Simulation summary

compound; space group; system; functional; remark; calculated VBM–CBM gap [eV]; measured
Cd1 Cs1 Dy1 Se3; #63; -; SCAN; 4f levels left out; 2.61; band gap 2.57 eV (single crystal, (010) face)
ruthenium(IV) oxide; #136; -; BEEF-vdW; -; 0.00; band gap 0 eV (a metal, no gap)
pyrite-type cobalt diselenide; -; -; RPBE; -; 0.00; band gap 0 eV (pyrite, a metal, no gap)
half-Heusler HfCoSb; F-43m; -; RPBE; -; 1.13; -
Ba1 Eu2 O5 Zn1; #62; -; r2SCAN0; -; 4.48; -
Cr2(SO4)3; R-3; -; B3LYP; -; 4.83; -
Ba2 O8 V2 Zn1; #14; r2SCAN-optimized structure; an optimally tuned hybrid with spin-orbit coupling; -; 5.95; -
rhombohedral bismuth ferrite; -; -; HSEsol; -; 3.44; -